Simulation summary

| crystal | space group | theory | volume per atom [Å^3/atom] | lab value |
|---|---|---|---|---|
| cubic Mg₂Sn | - | r2SCAN+rVV10 | 26 | volume 25.80 Å³/atom (diffraction) |
| SnIrS | Pca21 | r2SCAN+rVV10 | 19 | - |
| BaLaTl2 | Fm-3m | r2SCAN+rVV10 | 34 | - |
| Hf₄Lu₂O₁₁ | Cm | DFT-r2SCAN | 12 | - |